Computed values

formula; symmetry; case; theory; atomic volume [Å^3/atom]; lab value
LaYMgAl; P4mm, #99; -; GGA-PBEsol; 26.3; -
lutetium sesquisulfide (Lu2S3); R-3m, #166; -; r2SCAN+D3(BJ); 25.0; -
V4Co5Sb5; I-4; +1% biaxial strain in the (100) plane; r²SCAN; 16.9; -
cobalt arsenide sulfide (CoAsS); Pmn21, #31; initialized in the P21 phase; r²SCAN; 14.7; CoAsS (Pca21): volume 14.49 Å³/atom (diffraction)